r2SCAN+rVV10 gives the Mo_{Si} defect in copper(II) metasilicate (Pmma) (substituted fraction x = 1/8) (remark: not the ground state; doubtful) a computed largest energy gap near the Fermi level of 1.062 eV and a computed occupied-unoccupied gap of 0.000 eV. In the lab, undoped CuSiO3 (dehydrated dioptase, R-3) shows a band gap of 3.52 eV (powder, 300 K, UV-VIS reflectance). HSE predicts that the S_{O} defect (3-fold site) in sodalite-type C4A3 (substituted fraction x = 1/26) has a computed largest energy gap near the Fermi level of 4.864 eV and a computed occupied-unoccupied gap of 4.864 eV. HSE gives the Si_{B} defect in BaBOF₃ (P2₁/c) (substituted fraction x = 1/8) a computed largest energy gap near the Fermi level of 3.889 eV, a computed occupied-unoccupied gap of 2.685 eV, a net magnetic moment of the simulation cell (spin only) of 1 μB and a largest atomic spin magnetic moment of 0.114 μB. HSE gives zinc-blende gallium(III) antimonide (F4̄3m) a computed largest energy gap near the Fermi level of 0.745 eV and a computed occupied-unoccupied gap of 0.745 eV. Experimentally, GaSb (F-43m) has a band gap of 0.68 eV (300 K). GW (G0W0 from r2SCAN) predicts that CaGa₄O₇ (C2/c) has a computed largest energy gap near the Fermi level of 4.986 eV and a computed occupied-unoccupied gap of 4.986 eV. r2SCAN+D3(BJ)-ATM predicts that Be substituting for Ge (site 2 of 2) in Ge3N4 (P31c) (1 in 12) has a computed largest energy gap near the Fermi level of 2.229 eV and a computed occupied-unoccupied gap of 0.000 eV. HISS predicts that ordered In₀.₂₅Al₀.₇₅P₀.₂₅As₀.₇₅ (P3m1) has a computed largest energy gap near the Fermi level of 2.011 eV and a computed occupied-unoccupied gap of 2.011 eV. HSE gives Ce substituting for Th in a sheet of Th2S2SeH2 (25% Ce) a computed largest energy gap near the Fermi level of 2.129 eV and a computed occupied-unoccupied gap of 2.129 eV.